[MACE-MPA-0+D3(BJ) (machine-learned potential)] zinc-blende GaN (No. 216), +1.5% uniaxial deformation along [111]: energy relative to the unstrained structure = 2.747 meV atom⁻¹, uniaxial stress (tension positive) = 5.171 GPa
[PET-OMat-S (machine-learned potential)] RuCoNi2Al4 (Pmmm): Voigt–Reuss–Hill shear modulus = 95.03 GPa, VRH-averaged elastic modulus E = 240.4 GPa
[PBE] Rh2CdSn (Fm-3m), at 2.5 GPa: average DOS within approximately ±0.2 eV of the Fermi level = 0.597 states/eV per atom, average Fermi velocity = 3.865 10⁵ m/s
[PET-MAD-S 1.6 (machine-learned potential)] Ga3AsSb2 (No. 44), keeping the In3AsSb2 lattice: minimum optical phonon frequency ω_min at the Γ point (imaginary modes negative) = 69.80 cm-1
[revPBE] Y2ScBN4 (Cm) (remark: doubtful: it includes the strain energy of another functional's geometry): formation energy from the elements = -1.33 eV per atom
[PET-OMat-S (machine-learned potential)] Co3NiSn4 (No. 146): atomic volume = 15.9 Å³/atom
[r²SCAN] Ni2ZnSi (No. 225): compression modulus = 199 GPa
[r²SCAN] PtCo5Si3 (Amm2), on the lattice of PtPd5Si3 (remark: doubtful: the cell isn't fully relaxed): magnetization M = 0.76 μB/atom
[SCAN] rhombohedral GeTe, +1.5% uniaxial deformation along [11-20]: atomic volume = 26.6 Å³/atom [experiment: unstrained GeTe (Fm-3m): volume = 27.27 Å³/atom (diffraction)]
[LDA] Hf2ZrNbO8 (No. 25), -2.4% biaxial strain parallel to (010) (remark: doubtful): maximum first-shell bond length around hafnium = 2.286 Å
[GFN1-xTB (tight binding)] ordered Sn0.125Ge0.625Si0.25 (No. 160), +1.5% (0001) biaxial strain, out-of-plane dimension fixed: average DOS within approximately ±0.2 eV of the Fermi level = 0.047 states/eV per atom, energy relative to the unstrained structure = 5.005 meV atom⁻¹, mean biaxial stress (tension positive) = 2.119 GPa
[vdW-DF-C09] KLaSiS4 (No. 11), +1.2% biaxial strain parallel to (001): energy relative to the unstrained structure = 1.585 meV atom⁻¹, mean biaxial stress (tension positive) = 0.847 GPa
[PBE0] ordered Mg0.5Cd0.5Sc2Se4 (No. 216): calculated direct band gap = 2.370 eV
[PBE] Re4Te7S (Cm): calculated band gap = 0.00 eV
[PET-OMat-S (machine-learned potential)] Ge3SSeTe (No. 156) (remark: without LO-TO splitting): highest-frequency Γ mode without LO–TO splitting = 229 cm-1
[PBEsol] Ni3Au3InSn (No. 25): unit cell dimension a = 2.917 Å, unit-cell edge length b = 7.567 Å, unit-cell parameter c = 6.031 Å, crystal density = 12.48 g cm⁻³, average distance from each atom to its closest neighbor = 2.525 Å
[PBE] CdFeO2 (P4/mmm): average DOS within approximately ±0.2 eV of the Fermi level = 0.826 states/eV per atom, average Fermi velocity = 1.508 10⁵ m/s, spin polarisation of the electronic states near the Fermi level = -98.13 %, maximum site-projected spin moment = 3.534 μ_B
[HSE06] wurtzite MgSe: calculated direct band gap = 3.531 eV [experiment: MgSe (zinc blende, F-43m): band gap = 4.05 eV (300 K)]
[Stillinger-Weber (force field)] ordered Cd0.5Zn0.5S0.75Se0.25 (No. 156), +3% biaxial strain parallel to (0001): energy relative to the unstrained structure = 15.99 meV atom⁻¹, mean biaxial stress (tension positive) = 3.255 GPa
[LDA] rock-salt SnS (No. 225): compression modulus = 64 GPa [experiment: SnS (Pnma): bulk modulus = 38.68 GPa (polycrystal, 97% dense, ultrasonic speeds)]
[PBEsol] In2AsBi (P-4m2), on the lattice of In2AsSb: average DOS within approximately ±0.2 eV of the Fermi level = 0.395 states/eV per atom, average Fermi velocity = 10.06 10⁵ m/s
[PBE] TiSi2O6 (No. 5): harmonic average of the effective mass of holes over crystal directions = 2.671 mₑ
[GFN1-xTB (tight binding)] GaB5N6 (No. 189), -2.4% (11-20) biaxial strain, out-of-plane dimension fixed (remark: doubtful: it relaxed to a cell whose proportions differ from the given one's by over 8%): calculated band gap = 2.65 eV
[optB88-vdW] hcp Ru (P63/mmc), +1% biaxial strain in the (0001) plane, other dimensions held: calculated band gap = 0.00 eV [experiment: unstrained Ru (P63/mmc): band gap = 0 eV (a metal, no gap)]